Calculated properties

PBE+D3(BJ) predicts that NbPtS4 [C2/m] (at 0.5 GPa) has a unit cell dimension a of 12.30 Å, a b of 3.474 Å, a unit cell dimension c of 5.945 Å, a D_calc of 6.198 g/cm³, a mean nearest-neighbour (NN) spacing of 2.424 Å and a minimum distance from Nb to its nearest neighbors of 2.450 Å.
PBEsol predicts that CuHf₅Sn₃ [P6₃/mcm] has a unit cell dimension a of 8.477 Å, a unit cell dimension c of 5.745 Å, a D_calc of 12.19 g/cm³, a mean nearest-neighbour (NN) spacing of 2.783 Å, a minimum distance from Hf to its nearest neighbors of 2.649 Å and a maximum distance from Hf to its first-shell neighbors of 3.060 Å. Experimentally, it has a = 8.51 Å (X-ray powder diffraction).
PBE+D3(BJ) gives GaInS₂ [P6̄m2] a unit cell dimension a of 3.730 Å, a unit cell dimension c of 15.86 Å, a D_calc of 4.321 g/cm³, a mean nearest-neighbour (NN) spacing of 2.442 Å, a minimum distance from S to its nearest neighbors of 2.382 Å and a maximum distance from S to its first-shell neighbors of 2.501 Å.
PBEsol predicts that CoGe₂Ni₃Si₂ [Pm] has a unit cell dimension a of 5.284 Å, a b of 3.263 Å, a unit cell dimension c of 5.728 Å, a D_calc of 7.338 g/cm³, a mean nearest-neighbour (NN) spacing of 2.289 Å and a β angle of the conventional unit cell of 90.06 °.